DFT results

| compound | symmetry | case | method | remark | result | observed |
|---|---|---|---|---|---|---|
| MgNi4P2 (10-11) | R-3m, No. 166 | 9.7 Å film | hybrid DFT (HSE06) | - | calculated band gap 0.00 eV | - |
| ZrGaSe (100) | P4/nmm, No. 129 | 9.1 Å film | DFT (LDA) | - | work function 4.46 eV | - |
| Y2Fe3Al | P63/mmc | (10-10) surface, 13.4 Å film | r2SCAN+rVV10 | - | density of states within about 0.2 eV of the Fermi level 0.989 states/eV per atom; spin polarisation near the Fermi level -30.81 %; largest spin moment on one atom 2.794 μB | - |
| Zr4GaGe7 | C2, No. 5 | lead substituting for gallium (Pb_Ga), 1 in 4 | DFT (r2SCAN) | - | lattice constant a 5.384 Å; lattice constant b 5.382 Å; lattice constant c 15.46 Å; mean distance from the doped site to its 8 nearest neighbours 2.901 Å; change in volume per atom 1.333 % | - |
| TlCrVI6 (11-20) | P312, No. 149 | 7.1 Å film | DFT-PBEsol | - | surface energy 0.19 J/m² | - |
| chalcopyrite AgAlSe2 | I-42d, No. 122 | tellurium substituting for selenium (Te_Se), 1 in 16 | hybrid DFT (HSE06) | - | substitution energy 0.66 eV | - |
| Mg3CdTi4N8 | P1, No. 1 | - | DD-RSH-CAM | - | calculated band gap 3.71 eV | - |
| CdWSe4 | Pnc2 | - | DFT-PBEsol | - | volume 22.6 Å³ per atom | - |
| InAlO3 | R3, No. 146 | neutral hydrogen interstitial (H_i), 40-atom cell | DFT (r2SCAN) | - | largest shift of a host atom 0.501 Å | - |
| YCoGe | P4/nmm, No. 129 | neutral cobalt antisite on the yttrium site (Co_Y), 24-atom cell, from the pure elements | DFT-PBEsol | - | formation energy 2.99 eV | - |
| CdAlSbTe | R3m, No. 160 | silver substituting for cadmium (Ag_Cd), 1 in 7 | DFT-PBEsol | doubtful | substitution energy 1.03 eV | - |
| In3GaSe3S | Pmc2_1, No. 26 | - | HISS | - | calculated smallest direct gap 1.792 eV; hole mass (harmonic mean over directions) 0.368 m_e | - |
| AuTlBr4 | C2/m, No. 12 | - | rVV10 | - | bulk modulus 18 GPa | - |
| BeZn3S2Se2 | R3m | (11-20) surface, 7.6 Å film | DFT (r2SCAN) | - | ionization potential 6.26 eV | - |
| Ba2AuTe2F2 | P-4m2 | Br substituting for Te, 1 in 8 | DFT (r2SCAN) | - | substitution energy -1.92 eV | - |
| Ti8Al2CN3O2 | Cm, No. 8 | - | DFT-PBEsol | - | volume 11.3 Å³ per atom | - |
| CsIn5S8 | C2/m, No. 12 | - | hybrid DFT (HSE06) | - | calculated widest gap near the Fermi level 2.316 eV; calculated gap between filled and empty levels 2.316 eV | - |
| Sc2Co3Ge | P63/mmc | - | hybrid DFT (HSE06) | - | volume 13.7 Å³ per atom | - |
| ScZrRuCo | P4mm | (110) surface, 9.0 Å film | mBEEF | doubtful | largest spin moment on one atom 1.309 μB | - |
| Y2Sb | - | (001)-oriented film, about 8 Å thick, with Sc for the outermost Y | hybrid DFT (HSE06) | - | work function 2.88 eV | - |
| CuGaBr4 | I-4, No. 82 | neutral vacant gallium site (Va_Ga), 30-atom cell, from the pure elements | PET-OMat-S (machine-learned potential) | - | formation energy 4.10 eV | - |
| CaNi2 (10-10) | P6_3/mmc, No. 194 | 4.3 Å film | hybrid DFT (HSE06) | - | calculated band gap 0.00 eV | bulk CaNi2 (Fd-3m): band gap = 0 eV (a metal, no gap) |
| Nb6WAl | Pm-3 | neutral Al-on-W antisite, 32-atom cell | OFR2 | - | density of states within about 0.4 eV of the Fermi level 0.914 states/eV per atom | - |
| BaAgBi | P-6m2, No. 187 | neutral krypton interstitial (Kr_i), 24-atom cell | DFT-PBEsol | - | density of states within about 0.4 eV of the Fermi level 0.264 states/eV per atom | - |